First-principles data

| Formula | Symmetry | Case | Method | Remark | Result | experiment |
|---|---|---|---|---|---|---|
| ordered Ge0.125Si0.875 | P-43m | uniaxial strain ε = +1% along [111] | HSE06@PBE | - | calculated band gap 0.94 eV | - |
| Al3AsSb2 | Imm2 | - | DFT (LDA) | - | mean electron mass 0.36 m_e | - |
| MoS2Te2Ti | P-6m2 | - | r2SCAN+rVV10 | - | net moment 0.04 μB/atom | - |
| GeSSe | P3m1 | - | PET-OMat-S+D3(BJ) (machine-learned potential) | - | bulk modulus 37 GPa | - |
| HfO6PbSr2 | Fm-3m | P = 3 GPa | DFT (r2SCAN) | doubtful | mean electron mass 0.35 m_e | - |
| AgP2 | P21/c | - | HSE06@PBE | - | calculated band gap 1.26 eV | - |
| PrP | Fm-3m | - | WC | - | net moment 0.97 μB/atom | - |
| AlGaInN3 | Cc | uniaxial strain ε = -0.8% along [010] | DFT (PBE) | - | longest distance from Ga to its first shell of neighbours 1.983 Å; mean transverse strain 0.209 % | - |
| AlCo2Ta | P4/mmm | - | DFT (r2SCAN) | - | volume 12.6 Å³/atom | - |
| ZrSiO4 | Cmmm | at 12 GPa | HSEsol | - | calculated band gap 3.16 eV | ZrSiO4 (amorphous) at ambient pressure: band gap 6.0 eV |
| TaW | Cmmm | +2.4% biaxial strain parallel to (001) | DFT (PBE) | - | volume 17.4 Å³/atom | - |
| GeAs2STe3 | - | sheet | DFT (PBE) | - | calculated smallest direct gap 0.226 eV | - |
| In2PAs | R3m | - | PBE+D3(BJ) | - | energy relative to the Cm structure 2.42 meV/atom | - |
| cuprous aluminate (CuAlO2) | R-3m | - | PBE+D3 | - | calculated band gap 0.48 eV | - |
| MoNbSe8W2 | Pmm2 | +0.75% biaxial strain parallel to (010) | GFN1-xTB (tight binding) | - | energy relative to the unstrained cell 1.160 meV/atom; mean in-plane stress, positive in tension 1.198 GPa | - |
| Al3As8B5 | Pmm2 | - | optB88-vdW | - | hole mass (harmonic mean over directions) 0.440 m_e | - |
| TaN | P-62m | +2% biaxial strain in the (0001) plane | PET-OMat-S (machine-learned potential) | - | volume 11.9 Å³/atom | unstrained TaN (P-62m): volume 11.34 Å³/atom (diffraction) |
| CNbOW | P3m1 | - | DFT (PBEsol) | - | energy of formation -0.56 eV/atom | - |
| Ga7AlP3As5 | Cm | -0.8% biaxial strain in the (001) plane | DFT (PBEsol) | - | volume 21.5 Å³/atom | - |
| Ni3Pt | C2/m | uniaxial strain ε = -0.5% along [001] | MEAM (force field) | - | volume 11.9 Å³/atom | - |
| SnSi4C3Ge2 | R3m | at 6 GPa | GFN1-xTB (tight binding) | - | density of states within about 0.2 eV of the Fermi level 0.128 states/eV per atom | - |
| AgBr | Fm-3m | on the lattice of AgCl | SCAN | - | calculated smallest direct gap 3.692 eV | unstrained AgBr (phase not stated): smallest direct gap 4.44 eV (4.2 K, exciton peak plus binding energy, optical absorption) |
| AsGaIn2P2 | Imm2 | - | revPBE+D3(BJ) | - | calculated band gap 0.51 eV | - |
| aluminium niobate (AlNbO4) | P21 | - | DFT (PBEsol) | without LO-TO splitting | top optical phonon 821 cm-1 | - |
| C3GeSi2 | P63mc | - | DFT (PBEsol) | without LO-TO splitting | top optical phonon 916 cm-1 | - |
| zirconium silicon sulfide (ZrSiS) | P4/nmm | +1.6% axial strain along [100] at fixed cross-section | DFT (PBE) | - | energy relative to the unstrained cell 3.266 meV/atom; uniaxial stress, positive in tension 3.889 GPa | - |
| BeHg3Se6Zn2 | Cm | in the unit cell of BeHg3Zn2S6 | DFT (r2SCAN) | doubtful: a control may not isolate what it is meant to, or may not be quite as described | hole mass (harmonic mean over directions) 0.235 m_e | - |
| LuMn2O6Sc | P-3m1 | - | LAK | - | density of states within about 0.2 eV of the Fermi level 0.051 states/eV per atom; spin polarisation near the Fermi level 100 %; largest spin moment on one atom 3.741 μB | - |
| ordered Zn3Ga0.5Al1.5O6 | Cm | - | AM05 | - | mean electron mass 0.26 m_e | - |
| cotunnite-type magnesium hydride | - | - | vdW-DF | - | volume 8.6 Å³/atom | MgH2 (P42/mnm): volume 10.27 Å³/atom (diffraction) |
| YbMg2SbBi | P3m1 | -1.5% uniaxial strain along [0001] | SCAN | - | mean electron mass 0.25 m_e | - |
| alane (AlH3) | Pnnm | uniaxial strain ε = +1% along [100] | SevenNet-0 (machine-learned potential) | - | energy relative to the unstrained cell 0.170 meV/atom; uniaxial stress, positive in tension 0.554 GPa | - |